Simulation summary

According to HSE06, tetragonal Mg₃Rh₂Cu₂CdSb₄ [P-4m2] has a computed bandgap of 0.0 eV.
At the r2SCAN level, a (311)-oriented spinel CdCr₂O₄ surface [Fd-3m] shows a γ_surf of 1.7 J m⁻².
At the r2SCAN level, Ba4CuScHf2O9Se [P4/nmm] shows an E_f of -3.2 eV atom⁻¹.
At the r2SCAN level, Cd16TeS15 [Im-3m] shows an ε_elec from r2SCAN of 8.18.
According to DD-r²SCANH with spin-orbit coupling, triclinic Be₂Sn₃Se₃S₃Cl₄ [P-1] has an excess of the smallest direct bandgap over the fundamental bandgap at the DD-r2SCANH level of 0.13 eV.
At the r2SCAN level, rhombohedral CuSc₁₅O₂₄ [R-3] shows an average volume per atom of 12 Å³/atom.
At the a learned potential, on a structure that the potential relaxed and DFT didn't level, monoclinic Zn₇Ga₁₄Ge₁₀N₃₂ [Pm] shows an equilibrium volume V0 from ML force field relaxation only (no DFT relaxation) of 11.44 Å³/atom, an energy of formation ΔEf from a machine-learned interatomic potential at the geometry optimized with that potential rather than DFT of -0.460 eV atom⁻¹ and a MLP-predicted formation energy with respect to competing phases for a structure relaxed by the MLP only, without DFT of 20 meV atom⁻¹.
At the PET-MAD corrected by r²SCAN, by classical dynamics level, rhombohedral NaCu₄S₃ [R-3m] (element: Cu, temperature: 600, vacancies: 0) shows a log Cu tracer diffusivity (or upper bound) in the defect-free crystal at 600 K of -7.46 log₁₀ of cm²/s and a Cu diffusion activation energy Ea (pristine crystal, MD with a DFT-corrected MLIP) of 0.72 eV.
According to r2SCAN, G-phase Hf₆Pd₁₆Si₇ has a shear modulus of elasticity of 77 GPa and a Young's modulus of 205 GPa.
At the r2SCAN level, hexagonal SrCa₂SbBO₃ [P6₃/mmc] shows a magnetic moment of 0.0 μ_B/atom.
At the r2SCAN level, a (001)-oriented orthorhombic VReN₃ surface [Cmcm] shows a workfunction of 5.2 eV.
According to r²SCAN+rVV10, triclinic GeTa₂O₆ [P-1] has an average surface energy γ_avg of the Wulff particle of 0.94 J m⁻², a surface area fraction of the dominant form on the equilibrium crystal shape of 29 %, a flatness of the equilibrium crystal habit of 1.16, an elongation ratio of the Wulff shape of 1.04, a Wadell sphericity of the Wulff polyhedron of 0.90 and a ΔEf (5 nm particle) of -2.618 eV atom⁻¹.
According to r2SCAN, tetragonal Dy₂ScSi₂ [P4/mbm] has a bulk modulus B0 of 89 GPa.
According to r2SCAN, a (201)-oriented tetragonal Be₃GePN₅ surface [P-4] (remark: may be polar) has a γ_surf of 2.8 J m⁻².
According to r²SCAN+rVV10, the (110) surface of CuAlSi2P4 [I-4] (remark: may be polar) has a γ_surf of 1.2 J m⁻².
At the r²SCAN+U level, LiMnVO4 [Cmcm] shows a shear modulus of elasticity of 48 GPa and a Young's modulus of 125 GPa.
At the r2SCAN level, tetragonal Cs₂Ag [P4₂/mnm] shows an average volume per atom of 73 Å³/atom.
At the r²SCAN+rVV10 level, rhombohedral Mg₁₉OsS₂₀ [R-3m] shows an average volume per atom of 17 Å³/atom.
At the HSE06 level, Ga6Te5Se [P-62m] shows a computed bandgap of 1.2 eV.
According to HSE06, monoclinic RbSc₃Ta₂W₂O₁₆ [C2/c] has an E_f of -2.9 eV atom⁻¹.
According to AMSET (on r²SCAN's bands), triclinic CuAu₇(SeO₃)₈ [P-1] (wavelength: 1310, thickness: 1000, diameter: 30, bias: 2, gap: HSE06, bands: semilocal) has a photodiode electron mobility μn of 1.3 cm² V⁻¹ s⁻¹ and a hole drift mobility in the photodiode of 2.9 cm² V⁻¹ s⁻¹.
At the r2SCAN level, orthorhombic Mg₅Pt₂ [Ibam] shows a computed bandgap of 0.0 eV.
According to r2SCAN, O as a dilute alloying solute in orthorhombic Hf₃C₂ [Fddd] has a C-site substitutional solution enthalpy of O of -5.61 eV, an E_sol(O_C) at the solubility limit of 0.15 eV and an O_C defect relaxation volume ΔV_rel of -3.0 Å^3.
According to HSE06, rhombohedral Zn₄Ga₃Al₅O₁₆ [R32] has a computed Eg (direct) of 5.35 eV, a computed Eg^SOC of 5.28 eV, a mass density of 5.23 g cm⁻³ and an energy above the convex hull of competing phases of 5 meV atom⁻¹.
According to r²SCANh, AgMg23W7TcO48 [P1] has an E_f of -2.6 eV atom⁻¹.
According to r2SCAN, Sc5Pt26Te10 [I-4] has a shear modulus of elasticity of 29 GPa and a Young's modulus of 71 GPa.
According to HSE06, orthorhombic BaNb₂O₆ [C222₁] has a computed Eg (direct) of 4.50 eV and a computed Eg^SOC of 4.44 eV. Measurements on it find a band gap of 3.84 eV (powder, diffuse reflectance) and a band gap of 3.77 eV (powder, diffuse reflectance).
At the DD-RSH-CAM level, monoclinic Mg₃SiO [C2/c] shows a computed smallest vertical gap relative to the band gap Eg, both from DD-RSH-CAM of 0.00 eV.
At the RPA on RPBE's orbitals, for r²SCAN's lowest face level, tetragonal Cr₃Si₄ [I4/mmm] shows an E_surf (RPA) of 1.95 J m⁻².
At the HSE06 level, orthorhombic ScAlTiO₅ [Pnma] shows an E_f of -3.3 eV atom⁻¹.
At the r2SCAN level, W2N3 [P63/mcm] shows a computed bandgap of 0.0 eV.
At the r2SCAN level, a (210)-oriented orthorhombic CdIn₂GeN₄ surface [Pmn2₁] shows a γ_surf of 1.5 J m⁻².